Computed values

Calculations on MgScIrSi in F-43m with DFT-r2SCAN yield a computed bandgap energy of 1.02 eV.
Calculations on In3Ga2AlN6 (indium gallium aluminum nitride) in Pmm2 with DFT-HSE06 yield a computed E_g (direct) of 1.629 eV.
Calculations on Ti3GeO8 in C2/m with DFT-PBEsol yield a lowest optical phonon frequency at Γ (imaginary shown as negative) of -117.1 cm^-1.
With DFT-HSE06, we obtain for Pb4CGe3 in P-4m2 (-1.5% biaxial strain in the (001) plane) an atomic volume of 27.7 Å^3/atom.
Calculations on CuAg in P-6m2 with DFT-r2SCAN yield a ΔE_f of 0.15 eV atom⁻¹.
With DFT-PBEsol, we obtain for Sc2TaRu3Si3 in Amm2 a N(E) within ~0.2 eV of E_F of 0.419 states/eV per atom, a G_H of 105.7 GPa, a Hill-averaged Young's modulus of 269.3 GPa, a VRH Poisson's ratio of 0.274, a longitudinal sound speed in the polycrystalline material of 6.448 km/s and a speed of sound (shear waves, polycrystal) of 3.596 km/s.
Calculations on BAl2PAs2 in Immm with PET-OMat-S (machine-learned potential) yield a ΔE_f of 0.24 eV atom⁻¹.
With r²SCAN+D3(BJ), we obtain for Ca2ZnAs2 (calcium zinc arsenide) in Cmc2_1 an average high-frequency dielectric constant of 9.191 and a n_avg (long-wavelength limit, mean over directions) of 3.032.
Calculations on Na2ThP2 (sodium thorium phosphide) in P-3m1 (+3% uniaxial strain along [0001]) with DFT-r2SCAN yield an ε(0) of 20.8.
With HSE03, we obtain for B2 RhIn (-1% biaxial strain in the (001) plane) (remark: without LO-TO splitting) an ω_max(Γ) of 175 cm^-1.
With DFT-HSE06, we obtain for the Ca-Cd compound Ca3Cd in Pm-3m an atomic volume of 35.3 Å^3/atom.
With MACE-MPA-0 (machine-learned potential), we obtain for the Ta-Rh-Co-Zn compound TaRhCoZn in I-4m2 a bulk modulus K of 223 GPa.
With DFT-PBEsol, we obtain for the Sr-Bi compound Sr2Bi3 in C2/m a N(E) within ~0.4 eV of E_F of 0.420 states/eV per atom and a maximum zone-centre phonon frequency ω_max of the modelled cell of 127.1 cm^-1.
Calculations on SrHfV2O8 in C2/m with DFT-PBEsol yield a hole eff. mass (directional harmonic avg.) of 2.179 m_0, a G_H of 31.14 GPa, a Hill-averaged Young's modulus of 78.90 GPa, a VRH Poisson's ratio of 0.267 and a longitudinal sound speed in the polycrystalline material of 4.664 km/s.
With DFT-r2SCAN, we obtain for the Hf-Ti-Co-Ni compound HfTiCoNi in Amm2 (on the lattice of HfZrCoNi) a computed bandgap energy of 0.00 eV.
Calculations on CuZn2AlTe4 (copper zinc aluminum telluride) in I-42m with PBEsol+U yield a conduction-band effective mass of 0.11 m_0.
With TM, we obtain for TiMo4AlC2 (titanium molybdenum aluminum carbide) in P-6m2 an atomic volume of 13.4 Å^3/atom.
With SevenNet-l3i5 (machine-learned potential), we obtain for the Ta-Nb-Ni compound TaNbNi in Fmmm a lowest optical phonon frequency at Γ (imaginary shown as negative) of 89.53 cm^-1.
Calculations on ordered Ba0.5Ca0.5MoO4 in I-4 with DFT-PBEsol yield an ε(0) of 12.4.
Calculations on Ag2HgGeTe4 in I-42m with DFT-PBEsol yield a ΔE_f of -0.06 eV atom⁻¹.
With AM05, we obtain for the Ba-Sr-Mg-Ag compound BaSr2MgAg2 in I4mm a N(E) within ~0.4 eV of E_F of 0.811 states/eV per atom.
Calculations on rhombohedral perovskite lanthanum aluminate with MACE-MPA-0 (machine-learned potential) yield an atomic volume of 11.2 Å^3/atom. Measurements on it find a volume of 11.05 Å³/atom (diffraction).
With DFT (LDA), we obtain for ordered Ge0.25Si0.75 in Pmmn (+1.5% biaxial strain in the (001) plane) an energy relative to the unstrained structure of 4.482 meV per atom and a direction-averaged in-plane stress σ_ip (positive for tension) of 2.345 GPa.
Calculations on the Pd-Pt compound Pd5Pt in P4/mmm with HISS yield a lowest optical phonon frequency at Γ (imaginary shown as negative) of 60.31 cm^-1.